{"compound": "AuMoZr₂", "space_group": "#123", "method": "r2SCAN meta-GGA", "net magnetic moment [μB/atom]": 0.00}
{"compound": "CoTe₂ (cobalt ditelluride)", "space_group": "#12", "method": "r2SCAN+rVV10", "volume [Å³/atom]": 21.7, "observed": "CoTe2 (Pnnm): volume = 21.60 Å³/atom (diffraction)"}
{"compound": "Zn₄BaLi₄", "space_group": "#164", "method": "DFT (PBEsol)", "net magnetic moment [μB/atom]": 0.00}
{"compound": "BeOHF", "space_group": "#31", "method": "r2SCAN meta-GGA", "density [g/cm³]": 2.39, "cohesive energy [eV/atom]": 4.86}
{"compound": "PtLu₅Te₄", "space_group": "#12", "method": "r2SCAN+rVV10", "share of sunlight that a flat surface absorbs [%]": 60}
{"compound": "ZrBr2Cl2", "space_group": "P2/c", "method": "HSE06+D3", "theoretical least direct gap [eV]": 4.11, "density [g/cm³]": 3.63, "energy above competing phases [meV/atom]": 1}
{"compound": "CuCaGe", "space_group": "#194", "method": "r2SCAN meta-GGA", "formation energy [eV/atom]": -0.49}
{"compound": "NaGeBr3", "space_group": "R3c", "method": "r2SCAN, of the electrons alone, at long wavelengths", "birefringence": 0.004, "refractive index": 1.950}
{"compound": "CaOHI", "space_group": "#186", "method": "r2SCAN+rVV10", "density [g/cm³]": 3.93, "energy above competing phases [meV/atom]": 36, "cohesive energy [eV/atom]": 4.21}
{"compound": "Cs₆O₂Te", "space_group": "#157", "method": "r2SCAN+rVV10", "net magnetic moment [μB/atom]": 0.00}
{"compound": "GaHgF₄", "space_group": "#10", "method": "r2SCAN meta-GGA", "formation energy [eV/atom]": -2.36}
{"compound": "WSeS (tungsten sulfoselenide)", "space_group": "#164", "method": "r2SCAN+rVV10", "density [g/cm³]": 8.43, "energy above competing phases [meV/atom]": 11, "cohesive energy [eV/atom]": 5.48}